Computed values

Within HSE06, a two-dimensional structure of NiSn3O4 (remark: doubtful) is found to have a VBM depth below vacuum of 5.82 eV.
Within WC, a Sb-on-Ge substitution (site 6 of 11) in triclinic Ge11Si3 in P1 (on 1 of 22 sublattice sites) (remark: doubtful: it includes the strain energy of another functional's geometry) is found to have an energy of substitution of 0.80 eV.
Within LDA, monoclinic ZrTaSnS6 in Cm (remark: doubtful: it includes the strain energy of another functional's geometry) is found to have an enthalpy of formation of -1.15 eV atom⁻¹.
Within HSE06@PBE, a neutral Si antisite on the Sn site in monoclinic SnSiS2Se2 in C2 (biaxially strained by +3% in the (001) plane (tetragonal {110}), cell of 30 atoms) is found to have a calculated largest energy gap near the Fermi level of 2.732 eV and a calculated highest occupied to lowest unoccupied eigenvalue gap of 2.732 eV.
The (100) surface of monoclinic AlNbO4 in C2/m (11.6 Å film) was studied in vdW-DF-cx, where its VBM depth below vacuum equals 7.66 eV.
Within MACE-MPA-0 (machine-learned potential), rhombohedral In5N2P3 in R3m is found to have a GH of 30.30 GPa, a Hill Young's modulus EH of 80.40 GPa, an elastic modulus C11 of 121.8 GPa, an elastic modulus C12 of 51.43 GPa, an elastic modulus C13 of 50.52 GPa and an elastic modulus C33 of 150.6 GPa.
Within RPBE, hexagonal HfGa(11-20) in P-6m2 (10.9 Å thick film) is found to have an electronic density of states near the Fermi level (within about 0.2 eV) of 0.790 states/eV per atom.
A neutral Sn antisite on the Ge site (site 1 of 7) in trigonal Sn4Ge7Si in P3m1 (36 atoms/cell) was studied in r2SCAN, where its electronic density of states near the Fermi level (within about 0.4 eV) equals 0.122 states/eV per atom.
2H-LiNbS2 in P63/mmc was studied in PBE, where its unit-cell parameter a equals 3.370 Å and its cell parameter along the c axis equals 12.94 Å. Measurements on it find a = 3.331, c = 12.9 Å (diffraction).
hcp Pd(10-10) in P6_3/mmc (9.6 Å thick film) was studied in PBE, where its nearest-neighbor distance averaged over all atoms equals 2.701 Å, its slab thickness d between the centres of the outermost atoms equals 7.059 Å and its min. internuclear distance equals 2.701 Å.
rhombohedral Li4CaMgSi2 in R3m was studied in PET-OMat-S (machine-learned potential), where its volume per atom equals 18.9 A^3/atom.
Within revPBE, trigonal Si3GeSn2(11-20) in P3m1 (6.3 Å film with H-terminated surfaces) is found to have a VBM depth below vacuum of 4.67 eV.